First-principles data

CaCl2 [R-3m]; rev-vdW-DF2 (remark: without LO-TO splitting); highest phonon wavenumber at q = 0 (without LO–TO splitting): 233 cm^-1
NaF [I4/mmm]; vdW-DF2 (remark: doubtful: the pseudopotential, basis or grid may have caused an error; without LO-TO splitting); highest phonon wavenumber at q = 0 (without LO–TO splitting): 303 cm^-1; vs observed: NaF (Fm-3m): highest zone-centre phonon 250.5 cm⁻¹
ordered GaTe<sub>0.5</sub>Se<sub>0.5</sub> [P-6m2], -1.2% uniaxial strain along [11-20]; r2SCAN+D3(BJ) (remark: without LO-TO splitting); highest phonon wavenumber at q = 0 (without LO–TO splitting): 301 cm^-1
ScSbSe [I4/mmm], on the lattice of ScAsSe; PET-OMat-S (machine-learned potential) (remark: without LO-TO splitting); highest phonon wavenumber at q = 0 (without LO–TO splitting): 271 cm^-1
AgZrSe<sub>2</sub> [P-3m1]; HISS (remark: without LO-TO splitting); highest phonon wavenumber at q = 0 (without LO–TO splitting): 249 cm^-1
Cr<sub>2</sub>Mn<sub>3</sub>Al [P4/mmm], -1.5% biaxial strain in the (001) plane; MACE-MPA-0 (machine-learned potential) (remark: without LO-TO splitting); highest phonon wavenumber at q = 0 (without LO–TO splitting): 278 cm^-1
Rb<sub>2</sub>TeS<sub>2</sub> [Cmc2<sub>1</sub>], +2% biaxial strain in the (001) plane; r²SCAN (remark: without LO-TO splitting); highest phonon wavenumber at q = 0 (without LO–TO splitting): 339 cm^-1
W<sub>3</sub>S<sub>8</sub>O [Cmmm], at 4 GPa; GFN1-xTB (tight binding) (remark: without LO-TO splitting); highest phonon wavenumber at q = 0 (without LO–TO splitting): 652 cm^-1